cubic HfFe2Ge (Fm-3m), neutral Ge monovacancy, 32-atom cell, from the pure elements
functional: r2SCAN
remark: doubtful: the run may have ended in a false, metastable or unconverged electronic or spin state
defect formation energy: 6.36 eV

tetragonal Sc4ZrRh5 (P4/mmm), (1 1 0) surface, 9.1 Å film
functional: optB88-vdW
remark: doubtful
density of states within about 0.2 eV of the Fermi level: 0.642 states/eV per atom

tetragonal VWGeSi3 (P4mm), (1 1 0) surface, 11.3 Å film
functional: PBEsol
density of states within about 0.2 eV of the Fermi level: 0.654 states/eV per atom

rhombohedral CaSn2Bi2 (R-3m), (10-11) surface, 7.7 Å film
functional: r2SCAN
remark: doubtful
density of states within about 0.2 eV of the Fermi level: 0.434 states/eV per atom

Ti4Nb3 (P21/m), neutral Ti-on-Nb antisite (site 2 of 3), 28-atom cell
functional: HSE06
density of states within about 0.4 eV of the Fermi level: 1.105 states/eV per atom

orthorhombic Ni2CuSn (Pmmm)
functional: r2SCAN+rVV10
volume: 12.8 Å³ per atom
measured: Ni2CuSn (Fm-3m): volume 13.05 Å³/atom (diffraction)

rhombohedral Cr2AlC (R3m)
functional: LDA
density of states within about 0.2 eV of the Fermi level: 0.832 states/eV per atom
mean Fermi velocity: 2.549 10⁵ m/s

orthorhombic Al3PAs2 (Imm2), (0 1 0) surface, 6.0 Å film
functional: TPSS
ionization potential: 5.59 eV

rhombohedral Tl2Cr2PbO8 (R-3m), neutral O monovacancy (site 1 of 2), 26-atom cell
functional: HSE06
calculated widest gap near the Fermi level: 1.306 eV
calculated gap between filled and empty levels: 0.000 eV
net spin moment of the cell: 2 μB
largest spin moment on one atom: 2.220 μB

monoclinic Hf4SiC2 (P21/m), neutral Hf monovacancy (3-fold site), 28-atom cell, from the pure elements
functional: MACE-MPA-0 (machine-learned potential)
defect formation energy: 4.26 eV

cubic HfFe4Pt (F-43m), neutral Hf monovacancy, 24-atom cell
functional: HSE12s
density of states within about 0.4 eV of the Fermi level: 0.481 states/eV per atom
spin polarisation near the Fermi level: -25.11 %
largest spin moment on one atom: 3.285 μB

rhombohedral Cs4BeP2 (R-3m), (10-10) surface, 8.6 Å film
functional: HSE06
electron affinity: 1.05 eV

triclinic ordered In0.25Ga0.75P0.25Sb0.75 (P1), As-on-Sb substitution (next to 3 Ga and 1 In), 1 in 12
functional: r2SCAN+D3(BJ)-ATM
remark: doubtful: it includes the strain energy of another functional's geometry
substitution energy: -0.50 eV

Ta2Nb2Ru (I4/mmm), (101) surface, 9.4 Å film
functional: LDA
calculated band gap: 0.00 eV

1T-SiTe2 (P-3m1), Ru substituting for Si, 1 in 9
functional: rev-vdW-DF2
density of states within about 0.4 eV of the Fermi level: 0.559 states/eV per atom

monoclinic Sr2IrGa2 (C2/m), (0 1 0) surface, 8.7 Å film
functional: HISS
density of states within about 0.2 eV of the Fermi level: 0.567 states/eV per atom

monoclinic ordered Mg0.25Zn0.75S0.875Se0.125 (Cm), neutral S monovacancy (site 4 of 7), 32-atom cell, from the pure elements
functional: MACE-MPA-0+D3(BJ) (machine-learned potential)
defect formation energy: 4.20 eV

cubic CaB12Sn (Fm-3m), neutral Ca monovacancy, 56-atom cell, from the pure elements
functional: PBEsol
defect formation energy: 5.18 eV

monoclinic Mg3Cd2Zn2O7 (Cm)
functional: GW (G₀W₀@r2SCAN)
calculated widest gap near the Fermi level: 2.251 eV
calculated gap between filled and empty levels: 2.251 eV

tetragonal Pd2AgSn (P4/mmm), Cd-on-Pd substitution (next to 8 Pd and 4 Sn), 1 in 16
functional: HSE06
density of states within about 0.4 eV of the Fermi level: 0.375 states/eV per atom

cubic Ta3Mo (Fm-3m), (1 1 0) surface, 4.6 Å film
functional: vdW-DF3-opt2
calculated band gap: 0.00 eV

orthorhombic ScSbTe (Pnma), (0 0 1) surface, 14.5 Å film
functional: r2SCAN
electron affinity: 4.34 eV

CuAgAu2O4 (P21/m)
functional: rev-vdW-DF2
mean distance from Ag to its 2 nearest neighbours: 2.082 Å
mean distance from Cu to its 2 nearest neighbours: 1.834 Å

monoclinic SnGe5 (P21/m), (0 0 1) surface, 10.1 Å film, hydrogen-capped
functional: rev-vdW-DF2
density of states within about 0.2 eV of the Fermi level: 0.025 states/eV per atom
surface energy relative to the bulk and H2 molecules: 0.452 J/m²

monoclinic Sc5ZrP6 (C2/m), neutral Zr-on-Sc antisite (site 2 of 3), 36-atom cell
functional: r2SCAN
mean outward shift of the defect site's first shell of neighbours: -0.001 Å
largest shift of a host atom: 0.006 Å

NbPt6In (P4/mmm)
functional: r2SCAN+SOC
density of states within about 0.4 eV of the Fermi level: 0.347 states/eV per atom

trigonal HfOsP (P31m), S-on-P substitution (next to 6 Hf and 3 Os), 1 in 9
functional: r2SCAN
density of states within about 0.4 eV of the Fermi level: 0.404 states/eV per atom

HfTiN2 (P63/mmc), neutral Hf vacancy, 32-atom cell
functional: PBEsol
density of states within about 0.4 eV of the Fermi level: 0.323 states/eV per atom

tetragonal MnGaGe (I4/mmm)
functional: HSE06
net moment: 1.03 μB per atom
measured: MnGaGe (P4/nmm): saturation moment per atom 0.5533 μB (4.2 K, saturation magnetization)

Ir3In7 (Im-3m), Cu substituting for Ir, 1 in 12
functional: BEEF-vdW
calculated gap between filled and empty levels: 0.000 eV

CuNiZn2Ge (P2/m)
functional: AM05
density of states within about 0.4 eV of the Fermi level: 0.283 states/eV per atom

Ir7Si (Fm-3m), neutral B interstitial, 32-atom cell
functional: PBEsol
density of states within about 0.4 eV of the Fermi level: 0.718 states/eV per atom